{"compound": "KScS2", "space_group": "R-3m", "method": "DFT (PBEsol)", "computed bandgap [eV]": 1.63}
{"compound": "Pt2Cu3Ag3", "space_group": "Fmmm", "method": "BLYP", "electronic density of states near the Fermi level (within about 0.4 eV) [states/eV per atom]": 0.339}
{"compound": "InN", "space_group": "F-43m", "system": "at 7.5 GPa", "method": "hybrid DFT (HSE06)", "V/N [Å³/atom]": 14.8, "expt.": "InN (P63mc) at ambient pressure: volume 15.39 Å³/atom (diffraction)"}
{"compound": "ZnLiCsSe2", "space_group": "I-4m2", "method": "MACE-MPA-0+D3(BJ) (machine-learned potential)", "bulk elastic modulus [GPa]": 28}